SnSi11 [Cm] by GFN1-xTB (tight binding) => frequency of the lowest Γ-point optical mode (negative values denote imaginary frequencies) 38.93 cm⁻¹
titanium ditelluride, two-dimensional crystal by PBE => frequency of the lowest Γ-point optical mode (negative values denote imaginary frequencies) 92.39 cm⁻¹
SnGe [P6_3mc], +2.4% [0001] uniaxial strain, lateral dimensions fixed by GFN1-xTB (tight binding) => frequency of the lowest Γ-point optical mode (negative values denote imaginary frequencies) 34.21 cm⁻¹
Hf2TiMoSi4 [Pm] by SevenNet-l3i5 (machine-learned potential) => frequency of the lowest Γ-point optical mode (negative values denote imaginary frequencies) 102.6 cm⁻¹
fluorite-type CoSi2 [Fm-3m], +0.8% biaxial strain in the (001) plane by r2SCAN => frequency of the lowest Γ-point optical mode (negative values denote imaginary frequencies) 329.2 cm⁻¹
B2NP [P-6m2] by rev-vdW-DF2 => frequency of the lowest Γ-point optical mode (negative values denote imaginary frequencies) -222.5 cm⁻¹
hexagonal FeSe [P63/mmc] by PBE => frequency of the lowest Γ-point optical mode (negative values denote imaginary frequencies) 105.0 cm⁻¹
PbSrZr2O6 [I-42m] by MACE-MPA-0 (machine-learned potential) => frequency of the lowest Γ-point optical mode (negative values denote imaginary frequencies) -91.69 cm⁻¹
IrCoNi2Al4 [Pmmm] by PET-OMat-S (machine-learned potential) => frequency of the lowest Γ-point optical mode (negative values denote imaginary frequencies) 127.2 cm⁻¹
berndtite (tin disulfide) [P-3m1] by PBE+D3(BJ) => frequency of the lowest Γ-point optical mode (negative values denote imaginary frequencies) 199.6 cm⁻¹, ⟨ε∞⟩ 8.057 [experimental value: electronic permittivity 7.6 (in the basal plane, infrared reflectivity)]
TaMo [Cmmm], +1.5% biaxial strain in the (100) plane by PBE => frequency of the lowest Γ-point optical mode (negative values denote imaginary frequencies) 162.6 cm⁻¹
zinc-blende indium phosphide [F-43m], biaxially strained by -3% in the (001) plane by GFN1-xTB (tight binding) => frequency of the lowest Γ-point optical mode (negative values denote imaginary frequencies) 343.2 cm⁻¹
hexagonal lanthanum oxide [P-3m1], biaxially strained by -1.5% in the (11-20) plane by PBEsol => frequency of the lowest Γ-point optical mode (negative values denote imaginary frequencies) 106.7 cm⁻¹, ⟨ε∞⟩ 4.908, direction-averaged n(0) 2.215 [experimental value: unstrained La2O3 (P-3m1): electronic permittivity 4 (refractive index squared), refractive index 2]
Ga2AlP2Sb [P3m1] by PBEsol => frequency of the lowest Γ-point optical mode (negative values denote imaginary frequencies) 51.96 cm⁻¹
MgCd5Se6 [P3m1] by PET-OMAD-S+D3(BJ) (machine-learned potential) => frequency of the lowest Γ-point optical mode (negative values denote imaginary frequencies) 19.03 cm⁻¹
Ni2SSe [P-6m2] by PBEsol => frequency of the lowest Γ-point optical mode (negative values denote imaginary frequencies) 98.02 cm⁻¹
MgI2 [R-3m] by PBE+D4 => frequency of the lowest Γ-point optical mode (negative values denote imaginary frequencies) 64.47 cm⁻¹
B2 TiRu, +1.2% [110] uniaxial strain by r2SCAN => frequency of the lowest Γ-point optical mode (negative values denote imaginary frequencies) 223.3 cm⁻¹
CrBrCl [P4/nmm] by PET-OMat-S (machine-learned potential) => frequency of the lowest Γ-point optical mode (negative values denote imaginary frequencies) -156.9 cm⁻¹
BaPbSn2O6 [P4/mmm] by PBEsol => frequency of the lowest Γ-point optical mode (negative values denote imaginary frequencies) -83.10 cm⁻¹
TiMoN2 [P6_3/mmc], at a pressure of 16 GPa by SevenNet-l3i5 (machine-learned potential) => frequency of the lowest Γ-point optical mode (negative values denote imaginary frequencies) 73.45 cm⁻¹
CaMnF4 [I4/mcm], biaxially strained by +1.2% in the (001) plane by SevenNet-l3i5 (machine-learned potential) => frequency of the lowest Γ-point optical mode (negative values denote imaginary frequencies) -77.85 cm⁻¹
HgZnS2 [Cm] by SevenNet-l3i5 (machine-learned potential) => frequency of the lowest Γ-point optical mode (negative values denote imaginary frequencies) 23.86 cm⁻¹
beta-silicon carbide, biaxially strained by -1% in the (001) plane by SCAN => frequency of the lowest Γ-point optical mode (negative values denote imaginary frequencies) 799.0 cm⁻¹
ε-FeSi [P213] by PBEsol => frequency of the lowest Γ-point optical mode (negative values denote imaginary frequencies) 211.9 cm⁻¹
fluorite-type strontium fluoride, at a pressure of 4 GPa by PBE+D4 => frequency of the lowest Γ-point optical mode (negative values denote imaginary frequencies) 235.6 cm⁻¹, ⟨ε∞⟩ 2.265 [experimental value: SrF2 (fluorite, Fm-3m) at ambient pressure: electronic permittivity 2.07 (80 K)]
CdI2-type manganese(II) iodide, at a pressure of 8 GPa by LDA+U (remark: not the ground state) => frequency of the lowest Γ-point optical mode (negative values denote imaginary frequencies) 93.09 cm⁻¹
zinc-blende indium nitride, +1.5% [110] uniaxial strain by PBEsol => frequency of the lowest Γ-point optical mode (negative values denote imaginary frequencies) 441.5 cm⁻¹
GeSi7 [P-43m] by PET-OMat-S (machine-learned potential) => frequency of the lowest Γ-point optical mode (negative values denote imaginary frequencies) 125.7 cm⁻¹
alpha-Zr [P63/mmc] by r2SCAN => frequency of the lowest Γ-point optical mode (negative values denote imaginary frequencies) 89.49 cm⁻¹
CuAu-ordered GaAlN2 [P-4m2] by LDA => frequency of the lowest Γ-point optical mode (negative values denote imaginary frequencies) 257.5 cm⁻¹, ⟨ε∞⟩ 5.055 [experimental value: Al0.5Ga0.5N (alloy, P63mc): electronic permittivity 4.4 (film, in the basal plane, infrared ellipsometry)]
hexagonal delafossite ScCuO2, biaxially strained by -2.4% in the (10-10) plane by PET-OMat-S+D3(BJ) (machine-learned potential) => frequency of the lowest Γ-point optical mode (negative values denote imaginary frequencies) 30.34 cm⁻¹